Calculated properties

NiAs-type MgS in P63/mmc by r²SCAN => volume 17.7 Å³ per atom [observed: MgS (Fm-3m): volume 17.61 Å³/atom (diffraction)]
double perovskite Ba2CoMoO6 by GGA-PBE => formation energy -2.20 eV per atom
Sr4CuZnW2O12 in P4/m by r²SCAN => volume 12.4 Å³ per atom
Ni2PtAl3 in P4/mmm by r²SCAN => density 8.62 g/cm³, energy above competing phases 48 meV/atom, cohesive energy 5.07 eV/atom, states at Fermi level 0.36 per eV per atom
YScCo2Ge4 in P21/m by r²SCAN => formation energy -0.53 eV per atom
NdPd2Ag5 in I4/mmm by GGA-PBEsol => volume 17.5 Å³ per atom
ordered Rb0.5K0.5Sn in Cc by r²SCAN => density 3.57 g/cm³, energy above competing phases 8 meV/atom, cohesive energy 2.40 eV/atom
Ni5CuGaGe in Pmm2 by r²SCAN => density 9.27 g/cm³, energy above competing phases 28 meV/atom, cohesive energy 4.46 eV/atom, states at Fermi level 0.50 per eV per atom
Na2OsIr3B4 in C2, no spin by r²SCAN => volume 14.3 Å³ per atom
NaCu2VSe4 in P-42m by HSE => calculated band gap 1.65 eV
CeAs5 in P21/m by r²SCAN (remark: the magnetic order is undecided) => net magnetic moment 0.00 μB per atom
CsBiFe2O5 in P2/c by r2SCAN+U => net magnetic moment 0.00 μB per atom